Calculated properties

LDA run on ZrP2 (space group P6/mmm) finished: volume = 16 Å³/atom [expt.: ZrP2 (Pnma): volume 16.69 Å³/atom (diffraction)]
r2SCAN run on HfVB2 (space group Pmn21, #31) finished: volume = 11 Å³/atom